Computed values

trigonal CsI$_{6}$Ta (P$\bar{3}$1c, #163) by HSE06 => computed direct band gap 1.87 eV
tetragonal KOH·2H$_{2}$O (I4mm, #107) by r²SCAN+rVV10, harmonic => lowest zone-centre optical mode frequency calculated with r2SCAN (negative if imaginary) 73 cm^-1, highest zone-centre mode frequency from r²SCAN, neglecting LO–TO splitting 3797 cm^-1, min. cell-doubling phonon freq. (r2SCAN, imaginary as negative) 32 cm^-1, wavenumber of the largest imaginary mode at the r²SCAN level (written as negative, 0 if absent) 0 cm^-1, highest lattice vibrational frequency from the r2SCAN meta-GGA 3800 cm^-1, r²SCAN mean phonon frequency 1050 cm^-1
OsPS (P21/c) by r²SCAN => computed electronic band gap 1.07 eV
orthorhombic Ba$_{18}$Dy$_{7}$Ga$_{5}$O$_{36}$ (Amm2, #38) by HSE06 => ΔE$_{f}$ -2.77 eV/atom
CuTa2O6 (P42/mnm) by r²SCAN => maximum local magnetic moment 0.75 Bohr magnetons, magnetisation μ$_{0M}$ 0.11 T, magnitude of the spin polarisation of the Fermi-level density of states 100 %
tetragonal Ba$_{2}$Fe$_{3}$O$_{8}$Y (P4/mmm, #123) by r²SCAN => ΔE$_{f}$ -2.54 eV/atom
tetragonal Mg$_{2}$Pt (I4/mcm, #140) by r²SCAN => ΔE$_{f}$ -0.74 eV/atom; vs measured: formation enthalpy = -195.6 kJ/mol, or -0.6758 eV/atom (powder, 298 K, solution calorimetry in tin)
monoclinic AgFe$_{2}$KTe$_{4}$ (P2, #3) by r²SCAN+rVV10 => calculated density 4.86 g/cc, atomization energy per atom 3.31 eV/atom
orthorhombic LiO$_{4}$ScZr (Pmc2$_{1}$, #26) by r²SCAN => ΔE$_{f}$ -3.42 eV/atom
Si3H2(NH2)NCl6 (P1) by HSE06 => computed electronic band gap 6.86 eV
cubic CoF$_{6}$PdRb$_{2}$ (Fm$\bar{3}$m, #225), element: Pd by r²SCAN+U+V => mean Hubbard parameter U from r2SCAN linear-response calculations 4.63 eV, r2SCAN linear-response inter-site V averaged over the ligands 1.50 eV
Rb2S3 (Cmc21) by G0W0 with the Bethe-Salpeter equation (from r²SCAN) => computed E$_{g}$^opt (G0W0+BSE) 2.44 eV, lowest G₀W₀-BSE excitation energy at Q = 0 2.49 eV, computed exciton binding energy included in the optical gap 0.94 eV
rhombohedral CaCdMg$_{3}$Te$_{5}$ (R3m, #160) by HSE06 => computed electronic band gap 2.43 eV
rhombohedral HfLu$_{2}$O$_{6}$Sr (R3, #146) by r²SCAN => calculated density 8.56 g/cc, atomization energy per atom 7.07 eV/atom
trigonal AuK$_{3}$N$_{6}$ (P$\bar{3}$m1, #164), gap: HSE06, wavelength: 589, thickness: 500 by r²SCAN+rVV10 with independent particles and HSE06's gap, where absorption reaches 1 per μm (remark: by direct transitions alone, 0.19 eV above the indirect gap) => absorption onset (α = 1 μm⁻¹) 3.02 eV
BiNiReO6 (P-1) by a learned potential, on a structure that the potential relaxed and DFT didn't => mean atomic volume of the structure optimised with a machine-learned potential and not with DFT 14.92 Å3/atom, energy of formation ΔE$_{f}$ from a machine-learned interatomic potential at the geometry optimized with that potential rather than DFT -1.387 eV/atom, ML-potential decomposition energy (negative if stable, structure relaxed by the potential and not by DFT) 55 meV atom⁻¹
cubic H$_{6}$Na$_{2}$PdPt (Fm$\bar{3}$m, #225) by HSE06 => calculated density 6.17 g/cc, energy relative to the most stable decomposition products 28 meV atom⁻¹
PtSnI6 (R3) by vdW-DF2 => calculated density 5.18 g/cc
Cs3PdCl (R3c) by r²SCAN+rVV10 => computed electronic band gap 0.91 eV
NaNbN2 (R-3m) by r²SCAN => mean atomic volume 11.9 Å3/atom
tetragonal KNi$_{2}$Se$_{2}$ (I4/mmm, #139) by isotropic Eliashberg theory in PBEsol => isotropic Eliashberg T$_{c}$ 4.1 K; vs measured: superconducting temperature = 0.8 K (by heat capacity, on a powder)
orthorhombic Li$_{2}$NiO$_{4}$Ti (Imma, #74) by r²SCAN+U => maximum altermagnetic spin splitting 0.36 eV, mean altermagnetic spin-splitting energy ⟨ΔE⟩ 0.050 eV, energy gain of the most stable altermagnetic configuration over the lowest non-altermagnetic one 34.5 meV per magnetic atom
monoclinic B$_{2}$BeNa$_{2}$O$_{5}$ (C2/c, #15) by r²SCAN+rVV10 => ΔE$_{f}$ -2.59 eV/atom
Rb2BiCl4 (I4/mcm) by r²SCAN => mean atomic volume 34.5 Å3/atom
NaNbB4 (P6/mmm) by GGA-PBE => mean atomic volume 10.4 Å3/atom
hexagonal Hf$_{5}$NSn$_{3}$ (P6$_{3}$/mcm, #193) by GGA-PBEsol => calculated density 12.45 g/cc, electronic DOS g(E$_{F}$) 0.43 per eV per atom
orthorhombic O$_{2}$V (Pbcn, #60) by GGA-PBEsol => total magnetic moment per atom 0.33 Bohr magnetons per atom
orthorhombic BrIn (Cmcm, #63) by G0W0 with the Wannier-Mott model (from r²SCAN) => lowest G₀W₀-BSE excitation energy at Q = 0 2.21 eV
tetragonal O$_{3}$PbV (P4mm, #99) by r²SCAN+rVV10 => maximum local magnetic moment 0.69 Bohr magnetons, magnetisation μ$_{0M}$ 0.00 T, energy of the lowest non-ferromagnetic order relative to the ferromagnetic state -23 meV per magnetic atom
hexagonal GaHfPt$_{2}$ (P6$_{3}$/mmc, #194) by r²SCAN => total magnetic moment per atom 0.00 Bohr magnetons per atom
monoclinic Hg$_{3}$Se$_{4}$Tl$_{2}$ (C2/c, #15) by HSE06+D3 => computed direct band gap 1.76 eV, calculated density 9.23 g/cc, energy relative to the most stable decomposition products -19 meV atom⁻¹; vs measured: optical gap = 1.57 eV (at an unstated temperature)
CaMnSn (P4/nmm) by r²SCAN => ΔE$_{f}$ -0.54 eV/atom